r2SCAN+U+rVV10 run on orthorhombic CuC₄H₄O₄·H₂O (Pmn2₁, #31) finished: volume per atom = 8.7 Å³ per atom
r2SCAN+rVV10 run on PbHf₂C MAX phase finished: volume per atom = 17.8 Å³ per atom
r²SCAN run on orthorhombic Ca-Pd-Bi compound Ca₃Pd₆Bi₅ (Pmmn, #59) finished: volume per atom = 23.1 Å³ per atom
HSE run on alpha-SrSiO3 (C2/c) finished: volume per atom = 15.0 Å³ per atom; vs experiment: volume = 14.87 Å³/atom (293 K, diffraction)